Computed values

[DFT-r2SCAN] Fe3GaSi2 (P6/mmm): maximum local moment m_max = 2.02 μ_B, magnetization = 0.00 T, absolute DOS spin polarization at E_F = 0.00 %, energy advantage of parallel spin alignment over the best alternative arrangement = -45 meV per magnetic atom
[r²SCAN+rVV10] V4Ga2O9 (P-3c1, trigonal): maximum local moment m_max = 1.48 μ_B, magnetization = 0.00 T, energy advantage of parallel spin alignment over the best alternative arrangement = -16 meV per magnetic atom
[DFT-r2SCAN] CrB-type GaLa: maximum local moment m_max = 0.03 μ_B, magnetization = 0.02 T, absolute DOS spin polarization at E_F = 42 %
[DFT-r2SCAN] Ho6SbO12 (R-3) (remark: 4f moments left out): maximum local moment m_max = 0.16 μ_B, magnetization = 0.05 T, absolute DOS spin polarization at E_F = 100 %, energy advantage of parallel spin alignment over the best alternative arrangement = 14 meV per magnetic atom
[DFT-r2SCAN] Pd8Fe (I4/mmm, tetragonal): maximum local moment m_max = 3.60 μ_B, magnetization = 0.56 T, energy advantage of parallel spin alignment over the best alternative arrangement = 108 meV per magnetic atom
[DFT-r2SCAN] Co4FeMn5 (P4/mmm, tetragonal) (remark: the magnetic order is undecided): maximum local moment m_max = 3.22 μ_B, magnetization = 1.78 T, absolute DOS spin polarization at E_F = 65 %, energy advantage of parallel spin alignment over the best alternative arrangement = -1 meV per magnetic atom
[DFT-r2SCAN] PdMn5S8 (C2/m, monoclinic) (remark: the magnetic order is undecided): maximum local moment m_max = 3.91 μ_B, magnetization = 0.00 T, absolute DOS spin polarization at E_F = 0.00 %, energy advantage of parallel spin alignment over the best alternative arrangement = -45 meV per magnetic atom
[DFT-r2SCAN] Ca2AgCoN2 (Pmmm): maximum local moment m_max = 1.37 μ_B, magnetization = 0.00 T, energy advantage of parallel spin alignment over the best alternative arrangement = -354 meV per magnetic atom
[DFT-r2SCAN] Pt3Fe13 (Pm-3m, cubic): maximum local moment m_max = 3.08 μ_B, magnetization = 2.24 T, absolute DOS spin polarization at E_F = 42 %, energy advantage of parallel spin alignment over the best alternative arrangement = 120 meV per magnetic atom
[DFT-r2SCAN] Ta4LaO12 (Im-3m, cubic) (remark: the magnetic order is undecided): maximum local moment m_max = 0.09 μ_B, magnetization = 0.05 T, absolute DOS spin polarization at E_F = 74 %, energy advantage of parallel spin alignment over the best alternative arrangement = 3 meV per magnetic atom
[DFT-r2SCAN] FeMoTa4 (P-3m1, trigonal): maximum local moment m_max = 2.17 μ_B, magnetization = 0.00 T, absolute DOS spin polarization at E_F = 0.00 %, energy advantage of parallel spin alignment over the best alternative arrangement = -26 meV per magnetic atom
[DFT-r2SCAN] CoCaSrN2 (C2/m, monoclinic): maximum local moment m_max = 1.67 μ_B, magnetization = 0.00 T, energy advantage of parallel spin alignment over the best alternative arrangement = -152 meV per magnetic atom
[DFT-r2SCAN] ZrAmSr2O6 (P4/mmm, tetragonal): maximum local moment m_max = 4.43 μ_B, magnetization = 0.00 T
[DFT-r2SCAN] Mn3Li2O7 (P-1, triclinic): maximum local moment m_max = 2.43 μ_B, magnetization = 0.00 T, energy advantage of parallel spin alignment over the best alternative arrangement = -7 meV per magnetic atom
[DFT-r2SCAN] CrCuCs2S4 (Fddd, orthorhombic) (remark: the magnetic order is undecided): maximum local moment m_max = 1.23 μ_B, magnetization = 0.05 T, absolute DOS spin polarization at E_F = 100 %, energy advantage of parallel spin alignment over the best alternative arrangement = -1 meV per magnetic atom
[DFT-r2SCAN] SnCu2Gd2 (P4/mbm, tetragonal): maximum local moment m_max = 7.24 μ_B, magnetization = 1.69 T, absolute DOS spin polarization at E_F = 3 %, energy advantage of parallel spin alignment over the best alternative arrangement = 24 meV per magnetic atom
[DFT-r2SCAN] CePdGa6 (P4/mmm) (remark: the magnetic order is undecided): maximum local moment m_max = 1.01 μ_B, magnetization = 0.08 T, absolute DOS spin polarization at E_F = 9 %, energy advantage of parallel spin alignment over the best alternative arrangement = 2 meV per magnetic atom [experiment: saturation moment per atom 0.1375 μB (layered tetragonal, single crystal, in a saturating field, 2 K, SQUID magnetization)]
[DFT-r2SCAN] holmium ferrite perovskite (remark: 4f moments left out): maximum local moment m_max = 3.80 μ_B, magnetization = 0.00 T, energy advantage of parallel spin alignment over the best alternative arrangement = -280 meV per magnetic atom [experiment: ordered moment 7.5 μB (for Ho, 1.25 K, neutron powder diffraction), saturation magnetisation 0.00917 T (orthoferrite, weak net moment of canted antiferromagnet)]
[DFT-r2SCAN] Mn2GaB2 (Cmmm): maximum local moment m_max = 2.81 μ_B, magnetization = 0.00 T, absolute DOS spin polarization at E_F = 0.00 %, energy advantage of parallel spin alignment over the best alternative arrangement = -123 meV per magnetic atom
[DFT-r2SCAN] Al2Fe5Si (I4/mmm, tetragonal): maximum local moment m_max = 2.71 μ_B, magnetization = 0.00 T, absolute DOS spin polarization at E_F = 0.00 %, energy advantage of parallel spin alignment over the best alternative arrangement = -17 meV per magnetic atom
[DFT-r2SCAN] Fe3MnTi2 (P63/mmc, hexagonal): maximum local moment m_max = 2.87 μ_B, magnetization = 1.00 T, absolute DOS spin polarization at E_F = 32 %
[DFT-HSE06] AlCu2Se3 (Cc, monoclinic): maximum local moment m_max = 0.07 μ_B, magnetization = 0.02 T
[r²SCAN+U] inverse spinel Ga2FeO4 (Imma, orthorhombic): maximum local moment m_max = 3.44 μ_B, magnetization = 0.00 T, energy advantage of parallel spin alignment over the best alternative arrangement = -22 meV per magnetic atom
[DFT-r2SCAN] Al3Mn (P63/mmc, hexagonal): maximum local moment m_max = 2.77 μ_B, magnetization = 0.48 T, absolute DOS spin polarization at E_F = 23 %, energy advantage of parallel spin alignment over the best alternative arrangement = 4 meV per magnetic atom